First-principles data

Task: estimate the MACE-MPA-0 (machine-learned potential) result for InBPAs (Pm).
Answer: isotropic shear modulus μ (Hill approximation) 22.57 GPa, VRH-averaged elastic modulus E 61.21 GPa, Poisson's ratio ν$_H$ in the Hill approximation 0.356, calculated Vickers hardness (empirical relation) 3.409 GPa, polycrystalline longitudinal sound velocity 4.521 km s⁻¹ and shear sound speed (polycrystalline) 2.139 km s⁻¹

Task: estimate the PET-MAD-S 1.6 (machine-learned potential) result for 2H-CuO$_2$Sc (P6$_3$/mmc, No. 194).
Answer: isotropic shear modulus μ (Hill approximation) 52.26 GPa, VRH-averaged elastic modulus E 140.0 GPa, elastic stiffness constant C$_{11}$ 215.3 GPa, elastic stiffness constant C$_{12}$ 67.87 GPa, elastic stiffness constant C$_{13}$ 102.1 GPa and elastic stiffness constant C$_{33}$ 411.3 GPa

Task: estimate the PET-OMAD-S (machine-learned potential) result for Ta2CSi (Pmc21) (remark: doubtful: it relaxed to a cell whose proportions differ from the given one's by over 8%).
Answer: isotropic shear modulus μ (Hill approximation) 69.36 GPa, VRH-averaged elastic modulus E 183.1 GPa, Poisson's ratio ν$_H$ in the Hill approximation 0.320, polycrystalline longitudinal sound velocity 4.752 km s⁻¹, shear sound speed (polycrystalline) 2.446 km s⁻¹ and Θ$_D$ (elastic) 335.2 K

Q: What does rev-vdW-DF2 give for CsCl-type RuSi (Pm$\bar{3}$m, No. 221) (in the AlRu lattice)?
A: The isotropic shear modulus μ (Hill approximation) is 75.24 GPa, the VRH-averaged elastic modulus E is 199.3 GPa, the elastic stiffness constant C$_{11}$ is 402.0 GPa, the elastic stiffness constant C$_{12}$ is 83.18 GPa and the elastic stiffness constant C$_{44}$ is 43.10 GPa.

Task: estimate the MACE-MPA-0 (machine-learned potential) result for Mg2CdHg2Te5 (I-4m2).
Answer: isotropic shear modulus μ (Hill approximation) 12.99 GPa, VRH-averaged elastic modulus E 34.53 GPa, elastic stiffness constant C$_{11}$ 55.83 GPa, elastic stiffness constant C$_{12}$ 17.41 GPa, elastic stiffness constant C$_{13}$ 28.29 GPa and elastic stiffness constant C$_{33}$ 43.61 GPa

Q: What does bond-order (force field) give for wurtzite ZnTe (P63mc)?
A: The isotropic shear modulus μ (Hill approximation) is 21.46 GPa, the VRH-averaged elastic modulus E is 57.40 GPa, the elastic stiffness constant C$_{11}$ is 87.87 GPa, the elastic stiffness constant C$_{12}$ is 45.98 GPa, the elastic stiffness constant C$_{13}$ is 41.00 GPa and the elastic stiffness constant C$_{33}$ is 97.64 GPa.
In the lab, ZnTe (F-43m) shows a shear modulus of 23.5 GPa and a Young's modulus of 61.1 GPa.

Q: What does SevenNet-0+D3(BJ) (machine-learned potential) give for rhombohedral MgO$_6$Si$_2$Zn (R3, No. 146)?
A: The isotropic shear modulus μ (Hill approximation) is 94.05 GPa, the VRH-averaged elastic modulus E is 238.7 GPa, the elastic stiffness constant C$_{11}$ is 388.2 GPa, the elastic stiffness constant C$_{12}$ is 134.0 GPa, the elastic stiffness constant C$_{13}$ is 63.18 GPa and the elastic stiffness constant C$_{33}$ is 288.4 GPa.

Task: estimate the MACE-MPA-0 (machine-learned potential) result for tetragonal hafnium zirconium titanium nitride HfZr$_2$TiN$_4$ (P4mm, No. 99).
Answer: isotropic shear modulus μ (Hill approximation) 129.2 GPa, VRH-averaged elastic modulus E 333.1 GPa, elastic stiffness constant C$_{11}$ 432.1 GPa, elastic stiffness constant C$_{12}$ 209.7 GPa, elastic stiffness constant C$_{13}$ 148.8 GPa and elastic stiffness constant C$_{33}$ 489.2 GPa

Task: estimate the PET-OMAD-S (machine-learned potential) result for rhombohedral lead cadmium tin sulfide Pb$_2$Cd$_2$SnS$_5$ (R3m, No. 160).
Answer: isotropic shear modulus μ (Hill approximation) 25.44 GPa, VRH-averaged elastic modulus E 67.20 GPa, elastic stiffness constant C$_{11}$ 90.65 GPa, elastic stiffness constant C$_{12}$ 43.14 GPa, elastic stiffness constant C$_{13}$ 51.20 GPa and elastic stiffness constant C$_{33}$ 90.35 GPa

Task: estimate the MACE-MPA-0+D3(BJ) (machine-learned potential) result for hexagonal As$_2$S$_3$Y$_4$ (P$\bar{6}$m2, No. 187).
Answer: isotropic shear modulus μ (Hill approximation) 26.17 GPa, VRH-averaged elastic modulus E 69.85 GPa, elastic stiffness constant C$_{11}$ 110.6 GPa, elastic stiffness constant C$_{12}$ 65.48 GPa, elastic stiffness constant C$_{13}$ 41.86 GPa and elastic stiffness constant C$_{33}$ 114.9 GPa

Q: What does PET-OMAD-S (machine-learned potential) give for monoclinic ordered CdSe$_{0.875}$Te$_{0.125}$ (C2/m, No. 12)?
A: The isotropic shear modulus μ (Hill approximation) is 28.84 GPa, the VRH-averaged elastic modulus E is 75.03 GPa, the Poisson's ratio ν$_H$ in the Hill approximation is 0.301, the polycrystalline longitudinal sound velocity is 3.765 km s⁻¹, the shear sound speed (polycrystalline) is 2.010 km s⁻¹ and the Θ$_D$ (elastic) is 235.2 K.

Task: estimate the SevenNet-0 (machine-learned potential) result for Pt8Ga2Te (P4/mmm).
Answer: isotropic shear modulus μ (Hill approximation) 26.74 GPa, VRH-averaged elastic modulus E 76.05 GPa, elastic stiffness constant C$_{11}$ 207.8 GPa, elastic stiffness constant C$_{12}$ 152.8 GPa, elastic stiffness constant C$_{13}$ 139.6 GPa and elastic stiffness constant C$_{33}$ 193.4 GPa

Q: What does PET-OMAD-S (machine-learned potential) give for monoclinic yttrium scandium indium nitride Y$_2$ScInN$_4$ (Cm, No. 8)?
A: The isotropic shear modulus μ (Hill approximation) is 98.31 GPa, the VRH-averaged elastic modulus E is 246.1 GPa, the Poisson's ratio ν$_H$ in the Hill approximation is 0.252, the polycrystalline longitudinal sound velocity is 6.895 km s⁻¹, the shear sound speed (polycrystalline) is 3.971 km s⁻¹ and the Θ$_D$ (elastic) is 556.8 K.

Q: What does SevenNet-0 (machine-learned potential) give for Ta2CO (P-6m2)?
A: The isotropic shear modulus μ (Hill approximation) is 53.11 GPa, the VRH-averaged elastic modulus E is 148.1 GPa, the elastic stiffness constant C$_{11}$ is 288.8 GPa, the elastic stiffness constant C$_{12}$ is 139.4 GPa, the elastic stiffness constant C$_{13}$ is 256.4 GPa and the elastic stiffness constant C$_{33}$ is 490.8 GPa.

Task: estimate the PET-MAD-S 1.6 (machine-learned potential) result for TaHfC2 (P63mc) (remark: doubtful: it relaxed to a cell whose proportions differ from the given one's by over 8%).
Answer: isotropic shear modulus μ (Hill approximation) 67.43 GPa, VRH-averaged elastic modulus E 180.8 GPa, elastic stiffness constant C$_{11}$ 293.2 GPa, elastic stiffness constant C$_{12}$ 143.3 GPa, elastic stiffness constant C$_{13}$ 161.4 GPa and elastic stiffness constant C$_{33}$ 204.7 GPa
As measured, TaHfC2 (alloy, Fm-3m) has a Young's modulus of 549 GPa (95.7% dense).

Q: What does GFN1-xTB (tight binding) give for tetragonal As$_2$Ga$_5$P$_2$Sb (I$\bar{4}$m2, No. 119)?
A: The isotropic shear modulus μ (Hill approximation) is 29.71 GPa, the VRH-averaged elastic modulus E is 76.76 GPa, the elastic stiffness constant C$_{11}$ is 107.9 GPa, the elastic stiffness constant C$_{12}$ is 29.74 GPa, the elastic stiffness constant C$_{13}$ is 46.85 GPa and the elastic stiffness constant C$_{33}$ is 90.11 GPa.

Task: estimate the GGA-PBEsol result for tetragonal potassium manganese arsenide KMnAs (P4/nmm, No. 129).
Answer: isotropic shear modulus μ (Hill approximation) 18.71 GPa, VRH-averaged elastic modulus E 44.12 GPa, highest spin moment of any atom 3.507 Bohr magnetons, Poisson's ratio ν$_H$ in the Hill approximation 0.179 and polycrystalline longitudinal sound velocity 3.454 km s⁻¹
As measured, KMnAs (P4/nmm) has an ordered moment of 4.03 μB (powder, for Mn, 14 K, neutron diffraction).

Task: estimate the SevenNet-l3i5 (machine-learned potential) result for tetragonal barium lanthanum aluminum oxide BaLaAlO$_4$ (I4mm, No. 107) (remark: doubtful: it relaxed to a cell whose proportions differ from the given one's by over 8%).
Answer: isotropic shear modulus μ (Hill approximation) 62.22 GPa, VRH-averaged elastic modulus E 157.4 GPa, elastic stiffness constant C$_{11}$ 196.3 GPa, elastic stiffness constant C$_{12}$ 100.3 GPa, elastic stiffness constant C$_{13}$ 78.56 GPa and elastic stiffness constant C$_{33}$ 130.1 GPa

Task: estimate the PET-OMat-S (machine-learned potential) result for cubic palladium silicide Pd$_2$Si (Fm$\bar{3}$m, No. 225).
Answer: isotropic shear modulus μ (Hill approximation) 34.99 GPa, VRH-averaged elastic modulus E 97.71 GPa, elastic stiffness constant C$_{11}$ 194.7 GPa, elastic stiffness constant C$_{12}$ 137.9 GPa, elastic stiffness constant C$_{44}$ 40.24 GPa and Poisson's ratio ν$_H$ in the Hill approximation 0.396

Task: estimate the EAM (force field) result for orthorhombic intermetallic ZrMoPd$_6$ (Pmm2, No. 25).
Answer: isotropic shear modulus μ (Hill approximation) 27.58 GPa and VRH-averaged elastic modulus E 78.22 GPa

Task: estimate the MACE-MPA-0+D3(BJ) (machine-learned potential) result for bct C (I4/mmm, No. 139).
Answer: isotropic shear modulus μ (Hill approximation) 355.6 GPa, VRH-averaged elastic modulus E 834.1 GPa, elastic stiffness constant C$_{11}$ 991.2 GPa, elastic stiffness constant C$_{12}$ 160.6 GPa, elastic stiffness constant C$_{13}$ 89.12 GPa and elastic stiffness constant C$_{33}$ 1167 GPa
Experiment gives C (diamond, Fd-3m) a shear modulus of 530 GPa and a Young's modulus of 1000 GPa (298 K).

Task: estimate the MACE-MPA-0 (machine-learned potential) result for ScBa2Cu3O7 (Pmmm).
Answer: isotropic shear modulus μ (Hill approximation) 45.69 GPa, VRH-averaged elastic modulus E 115.5 GPa, Poisson's ratio ν$_H$ in the Hill approximation 0.264, polycrystalline longitudinal sound velocity 4.891 km s⁻¹, shear sound speed (polycrystalline) 2.771 km s⁻¹ and Θ$_D$ (elastic) 386.6 K

Task: estimate the PET-MAD-S 1.6 (machine-learned potential) result for rhombohedral lithium silver chloride LiAgCl$_2$ (R$\bar{3}$m, No. 166).
Answer: isotropic shear modulus μ (Hill approximation) 14.43 GPa, VRH-averaged elastic modulus E 38.55 GPa, elastic stiffness constant C$_{11}$ 54.74 GPa, elastic stiffness constant C$_{12}$ 26.36 GPa, elastic stiffness constant C$_{13}$ 31.89 GPa and elastic stiffness constant C$_{33}$ 66.06 GPa

Task: estimate the SevenNet-l3i5 (machine-learned potential) result for rhombohedral europium silver oxide EuAgO$_2$ (R$\bar{3}$m, No. 166).
Answer: isotropic shear modulus μ (Hill approximation) 22.19 GPa, VRH-averaged elastic modulus E 61.55 GPa, elastic stiffness constant C$_{11}$ 124.6 GPa, elastic stiffness constant C$_{12}$ 57.76 GPa, elastic stiffness constant C$_{13}$ 69.07 GPa and elastic stiffness constant C$_{33}$ 201.7 GPa

Task: estimate the GFN1-xTB (tight binding) result for ZrSi5N8 (I-4) (remark: doubtful: the cell is unstable against strain in DFT).
Answer: isotropic shear modulus μ (Hill approximation) 59.32 GPa, VRH-averaged elastic modulus E 161.5 GPa, elastic stiffness constant C$_{11}$ 249.5 GPa, elastic stiffness constant C$_{12}$ 183.9 GPa, elastic stiffness constant C$_{13}$ 160.9 GPa and elastic stiffness constant C$_{33}$ 241.9 GPa

Q: What does GGA-PBEsol give for hexagonal sodium antimonide Na$_3$Sb (P6$_3$/mmc, No. 194) (in the Na$_3$As lattice)?
A: The isotropic shear modulus μ (Hill approximation) is 18.23 GPa, the VRH-averaged elastic modulus E is 47.11 GPa, the elastic stiffness constant C$_{11}$ is 74.52 GPa, the elastic stiffness constant C$_{12}$ is 30.71 GPa and the elastic stiffness constant C$_{13}$ is 13.27 GPa.

Q: What does PET-OMat-S (machine-learned potential) give for hexagonal ordered Ta$_{0.5}$Nb$_{0.5}$C (P$\bar{6}$m2, No. 187)?
A: The isotropic shear modulus μ (Hill approximation) is 133.6 GPa, the VRH-averaged elastic modulus E is 346.9 GPa, the elastic stiffness constant C$_{11}$ is 498.8 GPa, the elastic stiffness constant C$_{12}$ is 153.8 GPa, the elastic stiffness constant C$_{13}$ is 200.4 GPa and the elastic stiffness constant C$_{33}$ is 468.3 GPa.

Task: estimate the GGA-PBE result for monoclinic Cu$_2$In$_2$S$_3$Se (C2, No. 5) (remark: doubtful).
Answer: isotropic shear modulus μ (Hill approximation) 22.67 GPa, VRH-averaged elastic modulus E 60.42 GPa, Poisson's ratio ν$_H$ in the Hill approximation 0.333, polycrystalline longitudinal sound velocity 4.330 km s⁻¹, shear sound speed (polycrystalline) 2.169 km s⁻¹ and Θ$_D$ (elastic) 255.0 K

Task: estimate the GFN1-xTB (tight binding) result for Ge.
Answer: isotropic shear modulus μ (Hill approximation) 33.88 GPa, VRH-averaged elastic modulus E 87.44 GPa, relative energy E$_{rel}$ (reference: P43212 structure) -157.1 meV per atom, Poisson's ratio ν$_H$ in the Hill approximation 0.291, calculated Vickers hardness (empirical relation) 5.115 GPa and polycrystalline longitudinal sound velocity 4.819 km s⁻¹
In the lab, it shows a shear modulus of 56.6 GPa (diamond, isotropic polycrystal average), a Young's modulus of 131.6 GPa (isotropic aggregate from single-crystal data), a Poisson's ratio of 0.27 (298 K), a microindentation hardness of 7.644 GPa and a longitudinal speed of sound of 5.41 km/s.

Q: What does GGA-PBEsol give for tetragonal As$_4$Ba$_8$H$_2$O (I4/mmm, No. 139)?
A: The isotropic shear modulus μ (Hill approximation) is 20.13 GPa, the VRH-averaged elastic modulus E is 51.64 GPa, the elastic stiffness constant C$_{11}$ is 75.07 GPa, the elastic stiffness constant C$_{12}$ is 23.36 GPa and the elastic stiffness constant C$_{13}$ is 19.28 GPa.

Q: What does EAM (force field) give for FeCoPdNi (Pmmm)?
A: The isotropic shear modulus μ (Hill approximation) is 52.63 GPa, the VRH-averaged elastic modulus E is 141.9 GPa, the Poisson's ratio ν$_H$ in the Hill approximation is 0.348, the polycrystalline longitudinal sound velocity is 4.888 km s⁻¹, the shear sound speed (polycrystalline) is 2.362 km s⁻¹ and the Θ$_D$ (elastic) is 342.2 K.

Q: What does GGA-PBEsol give for cubic perovskite O$_3$PbSn?
A: The isotropic shear modulus μ (Hill approximation) is 84.36 GPa, the VRH-averaged elastic modulus E is 213.5 GPa, the elastic stiffness constant C$_{11}$ is 285.0 GPa, the elastic stiffness constant C$_{12}$ is 85.07 GPa and the elastic stiffness constant C$_{44}$ is 75.32 GPa.